Simulation summary

CdSnZn2Te4 in I-4, -0.75% uniaxial strain along [001] / r2SCAN / lowest q = 0 optical phonon frequency ν_opt (minus sign if imaginary) 29.32 cm-1
CsTlZrF6 in P312 / PET-MAD-S 1.6 (machine-learned potential) / lowest q = 0 optical phonon frequency ν_opt (minus sign if imaginary) -44.84 cm-1
ZnHg5S2Te4 in P3m1 / r2SCAN / lowest q = 0 optical phonon frequency ν_opt (minus sign if imaginary) 13.85 cm-1
3R-CuAlO2 / PBEsol / lowest q = 0 optical phonon frequency ν_opt (minus sign if imaginary) 152.2 cm-1 / average electronic part of the relative permittivity 5.653 / n_avg (long-wavelength limit, mean over directions) 2.377 / linear birefringence (e-ray index minus o-ray index) -0.347 [measured: electronic permittivity = 5.1 (single crystal, in the basal plane, fit to refractive-index dispersion from interference fringes)]
Cd2HgZnS4 in R3m, uniaxial [1-100] strain of +3%, laterally clamped / Stillinger-Weber (force field) / lowest q = 0 optical phonon frequency ν_opt (minus sign if imaginary) 41.74 cm-1
Nb10ReNi in I4/mmm / r2SCAN / lowest q = 0 optical phonon frequency ν_opt (minus sign if imaginary) 70.26 cm-1
CsK2ScP2O8 in P-3m1, uniaxial strain ∥ [11-20]: +1.2% / r2SCAN / lowest q = 0 optical phonon frequency ν_opt (minus sign if imaginary) 58.55 cm-1 / average electronic part of the relative permittivity 2.849 / n_avg (long-wavelength limit, mean over directions) 1.688
RbGaC2O6 in R-3 / HSE06 / lowest q = 0 optical phonon frequency ν_opt (minus sign if imaginary) 79.44 cm-1
wurtz-stannite Cu2CdSiS4, uniaxial strain ∥ [010]: -0.75% / PBEsol / lowest q = 0 optical phonon frequency ν_opt (minus sign if imaginary) 48.65 cm-1
LuZrCu2Ga2 in P-6m2 / PET-MAD-S 1.6 (machine-learned potential) / lowest q = 0 optical phonon frequency ν_opt (minus sign if imaginary) 99.61 cm-1
NbZn2Ga in P4/mmm, uniaxial strain ∥ [100]: -0.75% / PET-OMat-S (machine-learned potential) / lowest q = 0 optical phonon frequency ν_opt (minus sign if imaginary) 138.8 cm-1
In5AlP4Sb2 in P3m1, uniaxial strain ∥ [1-100]: -1.5% / PBEsol / lowest q = 0 optical phonon frequency ν_opt (minus sign if imaginary) 23.57 cm-1